r2SCAN+rVV10 run on Li6Mg5In4Cl20 [P21/c] finished: enthalpy of formation = -1.9 eV atom⁻¹
DFT-r2SCAN run on YSc2Te3 [P63/mmc] finished: magnetic moment = 0.1 μB/atom
DFT-r2SCAN run on BaPtAs [P-6m2] finished: width of the spectral range with hyperbolic behavior = 0.52 eV, chroma = 17, CIE 1976 lightness (L*) = 76, CIELAB red–green component = 0.00, CIE b* = 17, lowest principal plasma energy = 1.33 eV
DFT-HSE06 run on tetragonal BrF4Na [I4/mcm, No. 140] finished: computed lowest direct bandgap = 4.85 eV
r2SCAN+rVV10 run on Na5Hg3 [P63/mcm] finished: magnetic moment = 0.0 μB/atom
DFT-r2SCAN run on hexagonal AuGa2Mg6 [P-62c, No. 190] finished: magnetic moment = 0.0 μB/atom
r2SCAN+rVV10 run on hexagonal Cs2O6S2 [P63mc, No. 186] finished: enthalpy of formation = -1.8 eV atom⁻¹
r2SCAN+rVV10 run on tetragonal HI2Rb [I4/mcm, No. 140] finished: enthalpy of formation = -0.9 eV atom⁻¹
an independent-particle absorption spectrum (r2SCAN, shifted to HSE06's gap) run on SrMgSi [Pnma], gap: HSE06, wavelength: 589, thickness: 500 finished: computed optical absorption edge minus bandgap = 0.21 eV, polarization-dependent absorption edge shift = 0.73 eV, linear absorption coefficient at a wavelength of 589 nm = 50.55 per μm, theoretical maximum solar cell efficiency for a film 500 nm thick = 6.4 %, index of refraction at 589 nm = 4.40, birefringence Δn at 589 nm = 0.391
DFT-PBEsol run on tetragonal H2Pd2Pt [I-4m2, No. 119] finished: enthalpy of formation = -0.1 eV atom⁻¹
r2SCAN+rVV10 run on SnS2 [I-42d] finished: enthalpy of formation = -0.4 eV atom⁻¹ [experiment: SnS2 (P-3m1): formation enthalpy = -150 kJ/mol (298 K, thermochemical tables)]
r2SCAN+rVV10 run on tetragonal Ag2GaISe2 [I-4m2, No. 119] finished: theoretical density = 5.79 g/cm^3, formation energy ΔE_cp relative to the most competing phases = 54 meV atom⁻¹, cohesive energy = 3.08 eV atom⁻¹
DFT-HSE06 run on cubic Cs2F6RbY [Fm-3m, No. 225] finished: computed lowest direct bandgap = 8.44 eV
DFT-r2SCAN run on orthorhombic FLi3O3Ti [Pmn21, No. 31] finished: volume per atom = 11 Å3/atom
DFT-HSE06 run on monoclinic Lu3Na7O12Ti2 [P2, No. 3] finished: computed lowest direct bandgap = 4.96 eV, theoretical density = 5.52 g/cm^3
r2SCAN+rVV10 run on MgCu2-type BaRh2 finished: magnetic moment = 0.2 μB/atom